Al2AuLaPt [P4/nmm, no. 129] | PET-MAD-S 1.6 (machine-learned potential) | shear modulus (Hill average) 28.92 GPa | Young's modulus (Hill average) 78.96 GPa | elastic constant C11 144.7 GPa | elastic constant C12 56.77 GPa | elastic constant C13 83.50 GPa | elastic constant C33 145.9 GPa
N5NbZr5 [C2/m, no. 12] | PET-OMAD-S (machine-learned potential) | shear modulus (Hill average) 100.4 GPa | Young's modulus (Hill average) 260.3 GPa | Poisson's ratio (Hill average) 0.296 | longitudinal speed of sound in a polycrystal 6.833 km/s | transverse speed of sound in a polycrystal 3.679 km/s | elastic Debye temperature 525.6 K
tetragonal thallium indium ditelluride [I4/mcm, no. 140] | LDA | shear modulus (Hill average) 17.77 GPa | Young's modulus (Hill average) 45.02 GPa | elastic constant C11 48.21 GPa | elastic constant C12 21.60 GPa | elastic constant C13 20.95 GPa | elastic constant C33 68.89 GPa
cadmium telluride [R3m, no. 160] | LDA | shear modulus (Hill average) 14.97 GPa | Young's modulus (Hill average) 40.44 GPa | elastic constant C11 66.44 GPa | elastic constant C12 36.88 GPa | elastic constant C13 30.71 GPa [experiment: CdTe (F-43m): shear modulus = 14.2 GPa; CdTe (cubic, F-43m): Young's modulus = 36.52 GPa]
ZrTaFe7 [Cm] | MACE-MPA-0 (machine-learned potential) | shear modulus (Hill average) 68.36 GPa | Young's modulus (Hill average) 181.0 GPa | Poisson's ratio (Hill average) 0.324 | longitudinal speed of sound in a polycrystal 5.339 km/s | transverse speed of sound in a polycrystal 2.726 km/s | elastic Debye temperature 383.8 K
RhGe2 [Fm-3m] | PET-OMat-S (machine-learned potential) | shear modulus (Hill average) 12.79 GPa | Young's modulus (Hill average) 37.04 GPa | elastic constant C11 137.4 GPa | elastic constant C12 109.8 GPa | elastic constant C44 12.15 GPa | Poisson's ratio (Hill average) 0.448
CaF2-type nickel disilicide | SevenNet-0 (machine-learned potential) | shear modulus (Hill average) 22.49 GPa | Young's modulus (Hill average) 64.24 GPa | elastic constant C11 167.4 GPa | elastic constant C12 139.5 GPa | elastic constant C44 30.95 GPa | Poisson's ratio (Hill average) 0.428
BiBrCa4Te2 [P2, no. 3] | PET-OMat-S+D3(BJ) (machine-learned potential) | shear modulus (Hill average) 23.16 GPa | Young's modulus (Hill average) 57.61 GPa | highest zone-centre vibration of the computed cell 226.2 cm⁻¹ | energy relative to the I4/mmm order 8.490 meV/atom | Poisson's ratio (Hill average) 0.244 | longitudinal speed of sound in a polycrystal 3.813 km/s
ScIrCoSn [F-43m] | PET-OMat-S (machine-learned potential) | shear modulus (Hill average) 65.35 GPa | Young's modulus (Hill average) 171.4 GPa | elastic constant C11 208.4 GPa | elastic constant C12 123.6 GPa | elastic constant C44 87.37 GPa | Poisson's ratio (Hill average) 0.312
Cs4HClBr2 [P2/m] | r2SCAN | shear modulus (Hill average) 5.60 GPa | Young's modulus (Hill average) 14.44 GPa | Poisson's ratio (Hill average) 0.290 | longitudinal speed of sound in a polycrystal 2.346 km/s | transverse speed of sound in a polycrystal 1.275 km/s
K2O2Pd [Immm, no. 71] | PBEsol | shear modulus (Hill average) 19.92 GPa | Young's modulus (Hill average) 53.95 GPa | Poisson's ratio (Hill average) 0.354 | longitudinal speed of sound in a polycrystal 4.418 km/s | transverse speed of sound in a polycrystal 2.100 km/s
rock salt indium phosphide [Fm-3m, no. 225] | MACE-MPA-0 (machine-learned potential) | shear modulus (Hill average) 36.61 GPa | Young's modulus (Hill average) 95.51 GPa | elastic constant C11 146.0 GPa | elastic constant C12 49.00 GPa | elastic constant C44 30.30 GPa | Poisson's ratio (Hill average) 0.304 [experiment: InP (F-43m): Young's modulus = 86 GPa, Poisson's ratio = 0.292 (isotropic average of measured elastic constants); InP (zincblende, F-43m): shear modulus = 36.5 GPa (isotropic polycrystal average)]
NbRu5Si4 [P4/mmm, no. 123] | PET-OMat-S (machine-learned potential) | shear modulus (Hill average) 87.12 GPa | Young's modulus (Hill average) 232.8 GPa | elastic constant C11 433.6 GPa | elastic constant C12 120.2 GPa | elastic constant C13 167.7 GPa | elastic constant C33 351.6 GPa
C2SiV [R3m, no. 160] | PET-OMat-S (machine-learned potential) | shear modulus (Hill average) 84.76 GPa | Young's modulus (Hill average) 222.3 GPa | elastic constant C11 353.5 GPa | elastic constant C12 120.8 GPa | elastic constant C13 109.2 GPa | elastic constant C33 381.8 GPa
AlGa3S2Se2 [P3m1, no. 156] | SevenNet-l3i5+D3(BJ) (machine-learned potential) | shear modulus (Hill average) 15.06 GPa | Young's modulus (Hill average) 39.16 GPa | elastic constant C11 93.30 GPa | elastic constant C12 39.11 GPa | elastic constant C13 12.52 GPa | elastic constant C33 31.68 GPa
SnGe5C2 [Pmm2] | PET-OMat-S (machine-learned potential) | shear modulus (Hill average) 56.02 GPa | Young's modulus (Hill average) 137.3 GPa | Poisson's ratio (Hill average) 0.225 | Vickers hardness (empirical estimate) 8.459 GPa | longitudinal speed of sound in a polycrystal 5.296 km/s | transverse speed of sound in a polycrystal 3.153 km/s
Al3InPSb3 [Pmm2, no. 25] | PBEsol | shear modulus (Hill average) 28.55 GPa | Young's modulus (Hill average) 73.35 GPa | Poisson's ratio (Hill average) 0.285 | Vickers hardness (empirical estimate) 4.310 GPa | longitudinal speed of sound in a polycrystal 4.649 km/s
Li4LuSc3Te8 [C2/m] | PET-OMat-S (machine-learned potential) | shear modulus (Hill average) 26.73 GPa | Young's modulus (Hill average) 66.14 GPa | Poisson's ratio (Hill average) 0.237 | longitudinal speed of sound in a polycrystal 3.805 km/s | transverse speed of sound in a polycrystal 2.233 km/s | elastic Debye temperature 247.8 K
AgAl8IrNi6 [Cmmm, no. 65] | PET-OMat-S (machine-learned potential) | shear modulus (Hill average) 65.09 GPa | Young's modulus (Hill average) 171.4 GPa | Poisson's ratio (Hill average) 0.317 | longitudinal speed of sound in a polycrystal 5.861 km/s | transverse speed of sound in a polycrystal 3.036 km/s | elastic Debye temperature 433.0 K
Ba2BiO2Te3Y [Cm, no. 8] | MACE-MPA-0 (machine-learned potential) | shear modulus (Hill average) 18.99 GPa | Young's modulus (Hill average) 47.47 GPa | Poisson's ratio (Hill average) 0.250 | longitudinal speed of sound in a polycrystal 3.077 km/s | transverse speed of sound in a polycrystal 1.777 km/s | elastic Debye temperature 188.4 K
CoFe6Mn [P4/mmm, no. 123] | MEAM (force field) | shear modulus (Hill average) 79.55 GPa | Young's modulus (Hill average) 207.8 GPa | elastic constant C11 320.9 GPa | elastic constant C12 67.32 GPa | elastic constant C13 146.9 GPa | elastic constant C33 244.0 GPa
Ag2Al4CoTa [P4/mmm, no. 123] | MACE-MPA-0 (machine-learned potential) | shear modulus (Hill average) 39.53 GPa | Young's modulus (Hill average) 107.8 GPa | elastic constant C11 180.7 GPa | elastic constant C12 133.6 GPa | elastic constant C13 100.9 GPa | elastic constant C33 165.4 GPa
ILaNiO6 [P312, no. 149] | r2SCAN | shear modulus (Hill average) 52.11 GPa | Young's modulus (Hill average) 138.5 GPa | elastic constant C11 222.8 GPa | elastic constant C12 116.4 GPa | elastic constant C13 92.55 GPa | elastic constant C33 179.0 GPa
palladium diselenide [Pa-3, no. 205] | r2SCAN | shear modulus (Hill average) 15.81 GPa | Young's modulus (Hill average) 44.85 GPa | elastic constant C11 100.5 GPa | elastic constant C12 87.45 GPa | elastic constant C44 28.21 GPa | Poisson's ratio (Hill average) 0.419
Cu3Lu3S5Se [P31m, no. 157] | PET-OMat-S (machine-learned potential) | shear modulus (Hill average) 35.85 GPa | Young's modulus (Hill average) 93.24 GPa | elastic constant C11 137.3 GPa | elastic constant C12 50.36 GPa | elastic constant C13 48.07 GPa | elastic constant C33 133.6 GPa
CuTe2Tl [P-4m2, no. 115] | PBEsol | shear modulus (Hill average) 16.25 GPa | Young's modulus (Hill average) 43.58 GPa | elastic constant C11 70.28 GPa | elastic constant C12 27.47 GPa | elastic constant C13 39.11 GPa | elastic constant C33 59.20 GPa
CoFe3Mn2 [Cmmm, no. 65] | SevenNet-l3i5 (machine-learned potential) | shear modulus (Hill average) 117.1 GPa | Young's modulus (Hill average) 310.9 GPa | Poisson's ratio (Hill average) 0.327 | longitudinal speed of sound in a polycrystal 7.245 km/s | transverse speed of sound in a polycrystal 3.670 km/s | elastic Debye temperature 555.7 K
CuFeP2Sr2 [P-6m2, no. 187] | PET-OMat-S (machine-learned potential) (remark: not the ground state) | shear modulus (Hill average) 37.04 GPa | Young's modulus (Hill average) 93.79 GPa | elastic constant C11 132.5 GPa | elastic constant C12 40.28 GPa | elastic constant C13 44.70 GPa | elastic constant C33 86.97 GPa
InPd6V [P4/mmm, no. 123] | MACE-MPA-0 (machine-learned potential) | shear modulus (Hill average) 66.57 GPa | Young's modulus (Hill average) 174.7 GPa | elastic constant C11 214.9 GPa | elastic constant C12 128.3 GPa | elastic constant C13 122.9 GPa | elastic constant C33 217.5 GPa
AlIn2O6Ti [R3, no. 146] | CHGNet 0.3.0 (machine-learned potential) | shear modulus (Hill average) 49.82 GPa | Young's modulus (Hill average) 133.6 GPa | elastic constant C11 230.9 GPa | elastic constant C12 130.8 GPa | elastic constant C13 99.26 GPa | elastic constant C33 167.8 GPa
UCo2Ni2In [P-4m2] | SevenNet-0 (machine-learned potential) | shear modulus (Hill average) 29.73 GPa | Young's modulus (Hill average) 83.89 GPa | highest zone-centre vibration of the computed cell 299.5 cm⁻¹ | energy relative to the Imm2 order -6.849 meV/atom | Poisson's ratio (Hill average) 0.411 | longitudinal speed of sound in a polycrystal 4.129 km/s
Ca4Cu3Ni [Pmm2, no. 25] | PET-OMat-S (machine-learned potential) | shear modulus (Hill average) 20.87 GPa | Young's modulus (Hill average) 53.11 GPa | Poisson's ratio (Hill average) 0.273 | longitudinal speed of sound in a polycrystal 4.261 km/s | transverse speed of sound in a polycrystal 2.382 km/s | elastic Debye temperature 277.1 K